Lattice constant a, by material and method

cubic UN: calculated: AM05 4.796 Å; PBEsol 4.811 Å; SCAN 4.829 Å; LDA 4.786 Å; PBE 4.863 Å; PBE0 4.93 Å; vdW-DF2 5.028 Å; vdW-DF3-opt2 4.843 Å | experiment: 4.884 Å (diffraction); 4.89 Å; 4.889 Å (face-centred cubic); 4.888 Å
UFe2Si2 (I4/mmm): calculated: PBEsol 3.904 Å | experiment: 3.951 Å (ThCr2Si2 type); 3.945 Å
RbZn4As3 (P4/mmm): calculated: PBE 4.216 Å; r2SCAN 4.15 Å; HSE06 4.18 Å; PBEsol 4.129 Å | experiment: 4.171 Å (200 K, diffraction)
beta-CuCl: calculated: r2SCAN 3.761 Å; PBE 3.82 Å; PBE+D3(BJ) 3.753 Å; PBEsol 3.72 Å | experiment: 3.91 Å (high-temperature form, above 412 C)